DFT results

- La3YO6 in Cm, -2% biaxial strain in the (001) plane: DFT-PBEsol electron effective mass 1.22 m_e
- Mo1 Nb1 in Pm-3m, #221, on the lattice of WMo: DFT-PBEsol (remark: without LO-TO splitting) highest optical phonon frequency at Γ 287 cm⁻¹
- Hf1 O3 Pb1 in P4mm, #99: rev-vdW-DF2 calculated density 10.11 g/cm^3, ⟨dNN⟩ 2.150 Å, unit cell dimension a 4.123 Å, lattice constant c 4.188 Å, mean first-shell distance ⟨R⟩ for the Hf site 1.997 Å
- La1 Na1 O6 Ti2 in I-42m, #121, -1.5% uniaxial strain along [001]: DFT-PBE atomic volume 11.7 A^3/atom
- NbAs in I41md: PET-OMAD-S (machine-learned potential) atomic volume 17.2 A^3/atom; vs measured: volume = 17.39 Å³/atom (diffraction)
- Ag1 Al3 in Pm-3m, #221: PBE+D3(BJ) (remark: doubtful: it includes the strain energy of another functional's geometry) E_form 0.05 eV per atom
- alpha-V2O5 in Pmmn, #59: DFT-PBEsol electron effective mass 2.53 m_e
- Al3 Ni1 in C2/m, #12: DFT-PBE atomic volume 14.2 A^3/atom
- C1 Hf1 Si1 Sn1 in Pmm2, #25: DFT-PBEsol electronic DOS in a window of about ±0.2 eV centered on the Fermi energy 0.710 states/eV per atom, ⟨vF⟩ 3.298 10⁵ m/s
- TaNbN2 in P-6: PET-OMat-S (machine-learned potential) C44 180.8 GPa
- ordered W0.5Mo0.5 in Cmmm, #65, +2% biaxial strain in the (010) plane: DFT-PBE (remark: without LO-TO splitting) highest optical phonon frequency at Γ 229 cm⁻¹
- C1 Hf1 N2 V2 in I4/mmm, #139: DFT-PBEsol electronic DOS in a window of about ±0.2 eV centered on the Fermi energy 0.709 states/eV per atom, modulus of rigidity (Hill average) 147.9 GPa, VRH Young's modulus 379.8 GPa, C11 489.9 GPa, C12 220.7 GPa, C13 118.7 GPa
- Cd1 Ge1 In2 O6 in P-6m2, #187, at 16 GPa: DFT-PBE atomic volume 12.2 A^3/atom
- cubic BaTiO3, +1.8% shear strain between [001] and [110]: GW (G0W0@PBE) computed direct gap Eg,dir 3.081 eV; vs measured: unstrained BaTiO3 (Pm-3m): band gap = 3.41 eV (thermal gap from high-temperature equilibrium conductivity (above 600 C), conductivity minimum vs PO2)
- ordered In0.5Al0.5As in Amm2, #38, on the lattice of InAlSb2: PW91 (remark: doubtful: it relaxed to a cell whose proportions differ from the given one's by over 8%) electronic DOS in a window of about ±0.2 eV centered on the Fermi energy 0.513 states/eV per atom, ⟨vF⟩ 5.290 10⁵ m/s
- Pt5 Si1 Tl1 in P4/mmm, #123, +1.5% biaxial strain in the (001) plane: DFT-PBEsol unit cell dimension a 4.018 Å, lattice constant c 7.035 Å, calculated density 17.66 g/cm^3, ⟨dNN⟩ 2.568 Å, distance from silicon to the closest atom in its first coordination shell 2.459 Å, longest Si bond length in the first coordination shell 2.459 Å
- P1 Pb1 Te3 in P21/c, #14: PET-OMat-S (machine-learned potential) (remark: without LO-TO splitting) highest optical phonon frequency at Γ 369 cm⁻¹
- B4 Cr1 in Immm, #71: optB86b-vdW electronic DOS in a window of about ±0.2 eV centered on the Fermi energy 0.103 states/eV per atom
- Cs2Sn2Cl3Br3 in P-4m2: HSE06@PBE computed band gap 1.24 eV; vs measured: CsSnCl1.5Br1.5 (alloy, Pm-3m): band gap = 2.26 eV (diffuse reflectance)
- AuAsO2 in R-3m: DFT-PBEsol atomic volume 14.2 A^3/atom
- Nb1 Pt1 S4 in C2/m, #12, at 0.5 GPa: PBE+D3(BJ) atomic volume 18.6 A^3/atom
- S1 Te1 W1 in P3m1, #156, on the lattice of HfSTe: rVV10 lowest optical phonon frequency at Γ (imaginary shown as negative) 49.77 cm⁻¹
- Bi2 Ga1 Tl1 in P-4m2, #115: DFT-PBEsol (remark: doubtful) electronic DOS in a window of about ±0.2 eV centered on the Fermi energy 0.300 states/eV per atom
- Pd1 Te2 in P63/mmc, #194: vdW-DF-cx (remark: doubtful: it includes the strain energy of another functional's geometry) E_form -0.09 eV per atom; vs measured: Pd1 Te2 (P-3m1): formation enthalpy = -0.2617 eV/atom (298.15 K, solution calorimetry)
- Sn5 Te4 in I4/mmm, #139: MACE-MPA-0 (machine-learned potential) E_form -0.09 eV per atom
- B1 N1 in P63/mmc, #194, +3.6% biaxial strain in the (0001) plane: optB88-vdW E_strain 71.05 meV per atom, average in-plane stress (σxx + σyy)/2 (tensile > 0) 32.54 GPa
- Co1 P1 W1 in Pnma, #62: DFT-r2SCAN electronic DOS in a window of about ±0.4 eV centered on the Fermi energy 0.585 states/eV per atom
- Cu1 Ga1 O2 in Cmc21, #36, at 2.5 GPa: MACE-MPA-0 (machine-learned potential) atomic volume 12.0 A^3/atom; vs measured: Cu1 Ga1 O2 (R-3m) at ambient pressure: volume = 11.32 Å³/atom (diffraction)
- Co1 Ge1 Ni1 Si1 in P21/m, #11: DFT-PBE electronic DOS in a window of about ±0.2 eV centered on the Fermi energy 0.391 states/eV per atom
- ordered Zr0.25Ti0.75O2 in Cm, #8: DFT-PBEsol distance from titanium to the closest atom in its first coordination shell 1.892 Å, longest Ti bond length in the first coordination shell 2.068 Å
- Cl2 Cs2 F4 Zr1 in P4/mmm, #123: DFT-r2SCAN E_form -2.82 eV per atom
- Ag4 O7 V2 in P-3m1, #164: PBE+U E_form -1.25 eV per atom